Simulation summary

| Compound | Space group | System | Theory | Result | lab value |
|---|---|---|---|---|---|
| CsCNS | Pnma | - | PBEsol | unit cell dimension a 7.943 Å; b lattice parameter 6.244 Å; c-axis lattice parameter 8.264 Å | a = 7.978, b = 6.332, c = 8.332 Å (diffraction, on the paper's own axes) |
| Ni₃Fe₂ | - | slab model of the (100) surface, ~7 Å slab cut parallel to the {211} planes of the cubic parent structure | PBEsol | unit cell dimension a 2.472 Å; b lattice parameter 6.070 Å; ⟨d_NN⟩ 2.395 Å; thickness between the outermost atoms 6.162 Å | - |
| TiPBr | Pmmn | - | PBE+D3(BJ) | unit cell dimension a 3.508 Å; b lattice parameter 4.837 Å; c-axis lattice parameter 7.565 Å | - |
| zinc-blende AgBr | - | - | r2SCAN | unit cell dimension a 6.245 Å; mass density 5.120 g/cm3; ⟨d_NN⟩ 2.704 Å; average nearest-neighbor distance around Br (CN = 4) 2.704 Å | AgBr (face centered cubic, Fm-3m): density = 6.47 g/cm³ |
| C14 Laves phase Cu₃Mg₂Si | - | - | r2SCAN | unit cell dimension a 4.978 Å; c-axis lattice parameter 7.812 Å; mass density 5.296 g/cm3; ⟨d_NN⟩ 2.560 Å; minimum interatomic distance 2.433 Å | a = 5, c = 7.87 Å (MgZn2 type (C14)) |
| Pt₂YSi₂ | P4/nmm | - | PBE | unit cell dimension a 4.204 Å; c-axis lattice parameter 9.886 Å; mass density 10.17 g/cm3; ⟨d_NN⟩ 2.582 Å; minimum interatomic distance 2.394 Å | - |
| W3MoSe4Te4 | Pm | As substituting for Te (site 3 of 4), 1 in 8 | r2SCAN+rVV10 | unit cell dimension a 6.108 Å; b lattice parameter 3.392 Å; c-axis lattice parameter 13.68 Å; mean dopant-site bond length (CN = 3) 2.607 Å; per-atom volume change ΔV/V_0 -3.891 % | - |
| AlFeCo₂ | Fm-3m | - | PBEsol | unit cell dimension a 5.625 Å | a = 5.73 Å (bulk) |